Calculated properties

- cubic Ca<sub>2</sub>O<sub>6</sub>SnTi in Fm-3m: r2SCAN+rVV10 calculated min. direct gap 3.677 eV
- trigonal Mo<sub>3</sub>S<sub>5</sub>Se in P3m1: DD-r2SCANH calculated min. direct gap 1.641 eV
- C16H10ZnN4O2 in P-1, at 4 GPa: r2SCAN+D3(BJ) calculated min. direct gap 2.429 eV
- tetragonal Cd<sub>2</sub>SiTe<sub>4</sub> in I-42m, on the lattice of Hg2SiTe4: GGA-PBEsol calculated min. direct gap 1.490 eV
- orthorhombic BaCaMg<sub>4</sub>P<sub>4</sub> in Cmme: HSE06 hybrid DFT calculated min. direct gap 1.533 eV
- rhombohedral Al<sub>2</sub>O<sub>6</sub>SnZn in R3: r2SCAN meta-GGA calculated min. direct gap 3.392 eV
- 2H-WS2 in P63/mmc, +3.6% shear strain between [1-100] and [0001]: r2SCAN+D3(BJ) calculated min. direct gap 1.897 eV [experimental value: unstrained WS2 (P63/mmc): smallest direct gap = 1.97 eV (spectroscopic ellipsometry)]
- tetragonal Cl<sub>5</sub>P in P4/nmm: HSEsol calculated min. direct gap 2.473 eV
- rhombohedral AgH<sub>5</sub>Rb<sub>4</sub> in R-3m: r2SCAN meta-GGA calculated min. direct gap 1.805 eV
- monoclinic Br<sub>6</sub>C<sub>6</sub> in P2<sub>1</sub>/c: r2SCAN+D3(BJ)-ATM+SOC calculated min. direct gap 2.799 eV
- tetragonal Al<sub>4</sub>GaN<sub>5</sub> in I-4, +3% uniaxial strain along [110]: GW (G0W0@r2SCAN) calculated min. direct gap 5.163 eV
- rhombohedral CCl<sub>6</sub>In<sub>4</sub>O in R3m: DD-PBE0 calculated min. direct gap 3.538 eV
- monoclinic GeLi<sub>2</sub>S<sub>3</sub>SeSr in Cm: SCAN calculated min. direct gap 2.274 eV
- C2N2O6S2 in C2/c: TASK calculated min. direct gap 4.597 eV
- monoclinic C<sub>10</sub>H<sub>24</sub>P<sub>2</sub>O<sub>4</sub> in C2/m, -2% uniaxial strain along [001]: DFT-LDA calculated min. direct gap 3.288 eV
- monoclinic AsITe in P2<sub>1</sub>/m, -1.2% biaxial strain in the (100) plane: CAM-B3LYP calculated min. direct gap 3.466 eV
- monoclinic Bi<sub>7</sub>SbTe<sub>12</sub> in Pm: HSE06+D3(BJ) calculated min. direct gap 0.967 eV
- trigonal As<sub>2</sub>BaZn<sub>2</sub> in P-3m1, +1% biaxial strain in the (0001) plane: DFT-LDA calculated min. direct gap 0.290 eV
- Ba2SrCaS4 in P2/m: HSE06 hybrid DFT calculated min. direct gap 3.165 eV, hole effective mass m<sub>h</sub>* harmonically averaged over directions 0.551 m_0
- trigonal S<sub>6</sub>Sn<sub>2</sub>Zr in P-31m: HSEsol calculated min. direct gap 1.563 eV
- O in Cmcm: rVV10 calculated min. direct gap 1.057 eV
- hexagonal diamond Si in P63/mmc: rSCAN calculated min. direct gap 1.355 eV [experimental value: Si (Fd-3m): smallest direct gap = 3.4 eV (298 K, at Γ)]
- hexagonal O<sub>2</sub>Si in P6<sub>3</sub>22, -1% uniaxial strain along [1-100]: GGA-PBEsol calculated min. direct gap 5.586 eV [experimental value: unstrained O2Si (P42/mnm): optical gap = 8.75 eV (single crystal, 290 K, optical absorption threshold)]
- GeAs4STe6 in P-3m1, +0.5% biaxial strain in the (0001) plane: r2SCAN0 calculated min. direct gap 1.050 eV